Computed values

According to GW (G0W0@r²SCAN), trigonal ZrSiC2 (P3m1) (+2.4% biaxial strain in the (0001) plane, other dimensions held) has a calculated bandgap of 1.47 eV.
According to PET-OMAD-S (machine-learned potential), trigonal Mg3Zn3Se5Te (P3m1) has a cell volume per atom of 25.2 Å3/atom.
At the DFT-r2SCAN level, rhombohedral Zn2Pb3SeTe4 (R3m) (remark: doubtful: it includes the strain energy of another functional's geometry) shows a ΔE_f of -0.39 eV atom⁻¹.
At the DFT-r2SCAN level, tetragonal GaMnGe (P4/nmm) (+0.75% shear strain between [110] and [001]) shows a net spin moment of 1.02 μB/atom. When unstrained GaMnGe (P4/nmm) is measured, the saturation moment per atom is 0.5533 μB (4.2 K, saturation magnetization).
At the r²SCAN+D3(BJ) level, 2H-niobium(IV) sulfide (P6_3/mmc) (-1.2% biaxial strain in the (0001) plane) (remark: without LO-TO splitting) shows a top zone-centre optical mode of 421 1/cm. Measurements on unstrained NbS2 (3-layer polytype, R3m) find a highest zone-centre phonon of 450 cm⁻¹ (Raman spectroscopy).
According to DFT (LDA), trigonal AlIn2N3 (P-3m1) (+2.4% biaxial strain in the (0001) plane, other dimensions held) has a calculated E_g^dir of 0.907 eV.
At the r²SCAN+rVV10 level, SrCoSi6 (P4/mmm) shows a cell volume per atom of 16.2 Å3/atom.
According to DFT-HSE06, monoclinic ordered Hf1.25Zr0.75O (Cm) has a cell volume per atom of 15.5 Å3/atom.
According to HSE06+D3(BJ), hexagonal indium(II) sulfide (P-6m2) (on the lattice of InSe) has a calculated bandgap of 1.30 eV. In the lab, unstrained InS (β, orthorhombic, Pnnm) shows a band gap of 2.07 eV (indirect).
According to PET-MAD-S 1.6 (machine-learned potential), tetragonal ordered GaP0.2As0.8 (I-4m2) (+1.6% biaxial strain in the (001) plane) has a lowest zone-centre optic mode frequency (negative when imaginary) of 63.38 1/cm.
According to DFT-PBEsol, monoclinic ScBiS3 (P2_1/m) has a ΔE_f of -1.17 eV atom⁻¹.
According to optB88-vdW, K2Ag2Cd2Se3S (P1) has a ΔE_f of -0.75 eV atom⁻¹.
According to DFT-PBEsol, cubic SnRh7 (Fm-3m) has a ΔE_f of -0.13 eV atom⁻¹.
According to DFT-HSE06, tetragonal Mg4RbP2As (P4/mmm) has a CBM effective mass of 0.37 mₑ.
According to PET-OMat-S (machine-learned potential), tetragonal Al3As2Sb (I-4m2) (-1.5% biaxial strain in the (001) plane) has a strain energy per atom of 3.487 meV/atom and an average in-plane normal stress (+ tensile, − compressive) of -1.482 GPa.
At the DFT-PBEsol level, tetragonal AlCu3 (I4/mmm) shows a cell volume per atom of 12.0 Å3/atom.
At the RS-DDH level, rhombohedral AlSc2LuN4 (R3m) shows a calculated bandgap of 1.01 eV.
At the PET-OMAD-S (machine-learned potential) level, orthorhombic SnCa2Te3 (Immm) shows a lowest zone-centre optic mode frequency (negative when imaginary) of 45.87 1/cm.
At the DFT-PBEsol level, tetragonal Co2BaGe2 (I4/mmm) (remark: without LO-TO splitting) shows a top zone-centre optical mode of 305 1/cm.
According to evGW0@r²SCAN, tetragonal dimercury diiodide (I4/mmm) has a calculated bandgap of 2.07 eV. When it is measured, the band gap is 2.37 eV (at 300 K, by optical absorption, on a single crystal).
According to LAK, tetragonal ZnCu2Au (I-4m2) has a ΔE_f of -0.10 eV atom⁻¹.
At the DFT-r2SCAN level, L12 Ni3Ge (Pm-3m) (+1.6% uniaxial strain along [111]) shows an average DOS within approximately ±0.2 eV of the Fermi level of 0.589 states/eV per atom, an average Fermi velocity of 1.512 10⁵ m/s, a strain energy per atom of 2.608 meV/atom and a uniaxial stress σ (positive in tension) of 4.642 GPa.
At the DFT-PBEsol level, cubic RhYLiAs (F-43m) (on the lattice of LiYRhSb) shows a lowest zone-centre optic mode frequency (negative when imaginary) of 84.74 1/cm.
According to r²SCAN+D3(BJ), tetragonal AuY2O2 (I4/mmm) has a cell volume per atom of 17.5 Å3/atom.
At the GW (G0W0@HSE06) level, monoclinic In2CdCu2Se3S2 (Cm) shows a calculated bandgap of 0.76 eV.
At the DFT-r2SCAN level, tetragonal HgNa2Se2 (I4/mmm) shows a calculated E_g^dir of 1.796 eV.
According to HSE06+D3(BJ), TiPt2S2Se4 (P3m1) has a cell volume per atom of 19.4 Å3/atom.
According to DFT (LDA), trigonal ordered GeS0.5SeTe0.5 (P3m1) has a cell volume per atom of 21.4 Å3/atom.
According to DFT-PBEsol, tetragonal B2AsN (P-4m2) (remark: without LO-TO splitting) has a top zone-centre optical mode of 837 1/cm.
According to DFT-PBEsol, orthorhombic Ga2Ni2RuCuV2 (C222) (remark: without LO-TO splitting) has a top zone-centre optical mode of 295 1/cm.
At the DFT-r2SCAN level, ε-iron monosilicide (+3% biaxial strain in the (001) plane) shows a calculated bandgap of 0.22 eV. In the lab, unstrained FeSi (ε, B20, P213) shows a band gap of 0.06 eV.
According to MACE-MPA-0 (machine-learned potential), orthorhombic Ru3W (Pmmn) has a compression modulus of 351 GPa.